Calculated properties

compound & space group & system & functional & remark & result & experiment \\
\hline
BSb & - & sheet & GGA-PBEsol & - & mean distance to the nearest neighbour 2.133 Å; height between the outermost atoms 0.000 Å; lattice constant a 3.695 Å; mean distance from the Sb site to its 3 nearest neighbours 2.133 Å & - \\
Sn3PtS7Se & R3m & ε_[0001] = -0.5%, uniaxial & GGA-PBE & - & electron effective mass 0.55 m_e & - \\
Pb2HfTiO6 & P4/mmm & under 2 GPa pressure & GGA-PBEsol & - & volume 13 Å³/atom & - \\
KSrHfBiO6 & F-43m & +1.5% biaxial strain in (111), no Poisson relaxation & GGA-PBE & doubtful & hole mass (harmonic mean over directions) 1.424 m_e & - \\
gamma-GaSe & - & - & LDA & - & lowest optical phonon at the zone centre (negative if imaginary) 58.81 cm⁻¹ & - \\
SiO2 & Fddd & (001) biaxial strain, ε = +1% & non-SCC DFTB (tight binding) & - & energy relative to the unstrained cell 1.101 meV/atom; mean in-plane stress, positive in tension 1.349 GPa & - \\
Sn5S2Se3 & R-3m & ε_[100] = -3%, uniaxial & r²SCAN & - & volume 26 Å³/atom & - \\
CoNiCu2 & P3m1 & (0001) biaxial strain, ε = -1% & GGA-PBE & - & calculated band gap 0.0 eV & - \\
Au & Fm-3m & +1.6% uniaxial strain along [001] & GGA-PBEsol & - & volume 17 Å³/atom & unstrained Au (Fm-3m): volume 16.96 Å³/atom (diffraction) \\
CuTaS3 & Pnma & ε_[001] = -1.5%, uniaxial & GGA-PBEsol & - & longest distance from S to its first shell of neighbours 2.659 Å & - \\
C & - & sheet, +2.4% biaxial strain in its plane & SevenNet-0 (machine-learned potential) & without LO-TO splitting & highest zone-center phonon 1280 cm-1 & - \\
ZrMo3Fe3Si6 & Cmm2 & under 10 GPa pressure & GGA-PBE & not the ground state & volume 14 Å³/atom & - \\
Li3In & Fm-3m & lattice fixed to that of Li3Hg & revPBE & - & lowest optical phonon at the zone centre (negative if imaginary) 236.8 cm⁻¹ & - \\
cubic perovskite CsCdF3 & Pm-3m & - & GGA-PBEsol & - & density 5.653 g/cm³; mean distance to the nearest neighbour 2.416 Å; lattice constant a 4.461 Å; mean distance from the Cd site to its 6 nearest neighbours 2.231 Å & density 5.639 g/cm³ (perovskite (cubic), 298 K, X-ray), a = 4.465 Å (295 K, X-ray diffraction) \\
MgSiO3 & C2/m & +4.5% biaxial strain in (001), no Poisson relaxation & rigid-ion Morse (force field) & - & energy relative to the unstrained cell 39.12 meV/atom; mean in-plane stress, positive in tension 12.08 GPa & - \\
Hg2ZnTe3 & C2 & +1% biaxial strain in the (001) plane & GW (G0W0 from PBE) & - & calculated smallest direct gap 1.365 eV & - \\